Computed values

* trigonal B2In5N8Sc in P3m1: HSE06 calculated electronic band gap 1.2 eV
* cubic Li2MgSn in F-43m: PBEsol+D3 calculated electronic band gap 0.0 eV
* rhombohedral Co4Ir3 in R3m: HSEsol calculated electronic band gap 0.0 eV
* C10H18Br2N4S2Sn in P-1, +2.4% uniaxial strain along [010], other dimensions held: HISS (remark: doubtful: the cells may differ in a second way, such as a distortion that only some of them made, so their differences needn't come from the stated change) calculated electronic band gap 5.0 eV
* monoclinic CdMg2Se4Sn in C2/m: evGW0@r2SCAN calculated electronic band gap 1.0 eV
* monoclinic O7Si2Ti2 in C2/m: vdW-DF-cx calculated electronic band gap 0.0 eV
* orthorhombic N2TeZr2 in Immm: PBEsol calculated electronic band gap 0.3 eV
* Ti2AlC MAX phase in P63/mmc, +1% uniaxial strain along [0001]: HSE06 calculated electronic band gap 0.0 eV; vs experiment: unstrained Ti2AlC (MAX phase, P63/mmc): band gap = 0 eV (a metal, no gap)
* orthorhombic Ge3Pd4Si in Pmm2: LDA calculated electronic band gap 0.0 eV
* trigonal Ge3NiPt2Zr3 in P3m1, -1% biaxial strain in the (11-20) plane: HSE06 calculated electronic band gap 1.1 eV
* TaP in P-62m: PBEsol calculated electronic band gap 0.0 eV; vs experiment: TaP (I41md): band gap = 0 eV (metallic, no gap)
* orthorhombic GaGe2Pt8 in Immm: HSE06 calculated electronic band gap 0.0 eV
* hexagonal As4Ca3Sb2Sr3 in P-62m: r2SCANh calculated electronic band gap 0.5 eV
* orthorhombic Al5NiTaW in Pmm2: HSE06 calculated electronic band gap 0.0 eV
* Pb4Ge7C5 in Pm, on the lattice of Sn4Ge7C5: HSE06 calculated electronic band gap 0.0 eV
* monoclinic AgInSn2Te4 in P2/m, +3% biaxial strain in the (100) plane: PBEsol calculated electronic band gap 0.0 eV
* monoclinic As2GaIn2P in Pm: r2SCAN+rVV10 calculated electronic band gap 0.2 eV
* orthorhombic In2Ir2MgNiTi3 in Amm2: HSE06 calculated electronic band gap 0.0 eV
* triclinic C26H26S2 in P-1, at 1 GPa: r2SCAN+rVV10 calculated electronic band gap 2.4 eV
* orthorhombic Ag2HgSnTe4 in Amm2: r2SCAN calculated electronic band gap 0.0 eV
* rhombohedral Cu2PdZn2 in R-3m: LDA calculated electronic band gap 0.0 eV
* orthorhombic Ca2CdPSb in Cmc21, +0.5% uniaxial strain along [100]: r2SCAN calculated electronic band gap 1.1 eV
* cubic As2Ba4S in Fd-3m: PBEsol+D3(BJ) calculated electronic band gap 0.9 eV
* rhombohedral La3Te4 in R-3m: HSE06 calculated electronic band gap 0.0 eV